Q: What does r2SCAN+D3(BJ) give for InGaO3 (Cmc21) (+1.5% uniaxial strain along [100], other dimensions held) (remark: without LO-TO splitting)?
A: The maximum zone-center phonon frequency (no LO-TO splitting) is 715 1/cm.

Task: estimate the DFT-PBEsol result for 1T-PdSe<sub>2</sub> (+2% [0001] uniaxial strain, lateral dimensions fixed) (remark: without LO-TO splitting).
Answer: maximum zone-center phonon frequency (no LO-TO splitting) 224 1/cm
Measurements on unstrained PdSe2 (orthorhombic puckered pentagonal layered, Pbca) find a highest zone-centre phonon of 271.5 cm⁻¹ (300 K, Raman).